DFT results

According to hybrid DFT (HSE06), Rb2KTaNb2O9 (P3m1) has a volume of 13.3 Å³/atom.
At the r²SCAN+SOC level, Ga13CN (R3m) shows a volume of 19.1 Å³/atom.
According to MACE-MPA-0 (machine-learned potential), TaNbNi2Si4 (P4mm) has a volume of 13.9 Å³/atom.
According to PET-MAD-S 1.6 (machine-learned potential), YAgSi (Pnma) has a volume of 20.0 Å³/atom.
According to SevenNet-0+D3(BJ) (machine-learned potential), ScAgS2 (P3m1) has a volume of 20.1 Å³/atom.
At the WC level, Hf4TiW (Amm2) shows a volume of 19.7 Å³/atom.
At the r²SCAN+rVV10 level, AuFeF6 (P-1) shows a volume of 13.0 Å³/atom.
According to DFT-PBEsol, ordered V6Mo0.5W0.5 (P-1) has a volume of 13.3 Å³/atom.
At the DFT (LDA) level, antifluorite K2ReBr6 (Fm-3m) (remark: not the ground state) shows a volume of 28.1 Å³/atom. Measurements on it find a volume of 31.65 Å³/atom (diffraction).
At the DFT-PBEsol level, Ag4CuIn3 (P3m1) shows a volume of 18.3 Å³/atom.
At the DFT (r2SCAN) level, brookite TiO2 shows a volume of 10.7 Å³/atom. As measured, TiO2 (Pbca) has a volume of 10.72 Å³/atom (diffraction).
According to PET-OMat-S (machine-learned potential), K2CeCu2S4 (C2/m) has a volume of 22.9 Å³/atom.
At the DFT-PBEsol level, MoIr5 (Amm2) shows a volume of 14.2 Å³/atom.
According to DFT-PBEsol, Y2Ir6AlB3 (P-6m2) has a volume of 14.2 Å³/atom.
At the SevenNet-0 (machine-learned potential) level, MgGe2O5 (Pbam) shows a volume of 10.4 Å³/atom.
At the DFT (r2SCAN) level, HfTiAu10Zn8 (I4/mmm) shows a volume of 16.1 Å³/atom.
At the SevenNet-l3i5 (machine-learned potential) level, BeAg2SiTe4 (I-4) shows a volume of 29.0 Å³/atom.
According to Stillinger-Weber (force field), Zn4HgSeTe4 (P1) has a volume of 28.2 Å³/atom.
According to PET-OMAD-S (machine-learned potential), ScCu2Al3 (P6/mmm) has a volume of 15.5 Å³/atom.
At the DFT (r2SCAN) level, Sc3P (Pnma) shows a volume of 20.6 Å³/atom.
At the r²SCAN+D4 level, KBiSeTe (R3m) shows a volume of 33.3 Å³/atom.
According to PET-MAD-S 1.6+D3(BJ) (machine-learned potential), ordered AtBr0.5Cl2.5 (Cm) has a volume of 31.7 Å³/atom.
At the DFT-PBEsol level, Co2NiCuAl4 (P4mm) shows a volume of 11.7 Å³/atom.
According to SevenNet-l3i5 (machine-learned potential), LaNb2O6 (C2/m) has a volume of 14.7 Å³/atom.
According to MACE-MPA-0 (machine-learned potential), ZnInAl10 (C2/m) has a volume of 17.2 Å³/atom.
At the DFT-PBEsol level, Rh2NiAl3 (P2/m) shows a volume of 12.8 Å³/atom.
According to DFT-PBEsol, Sc4RhInGa2 (R-3m) has a volume of 18.6 Å³/atom.
At the DFT (r2SCAN) level, ZrV3N4 (Pm-3m) shows a volume of 9.7 Å³/atom.
According to rigid-ion Morse (force field), Gd2Si2O7 (P2_1/c) has a volume of 13.4 Å³/atom. When Gd2Si2O7 (P-1) is measured, the volume is 12.29 Å³/atom (diffraction).
According to EAM (force field), Ag3AuAl2 (Amm2) has a volume of 17.4 Å³/atom.
According to DFT (r2SCAN), Zn2SnSiAs4 (I-42m) has a volume of 23.2 Å³/atom.
At the hybrid DFT (HSE06) level, Cs2BaSrTe2F2 (P4mm) shows a volume of 33.3 Å³/atom.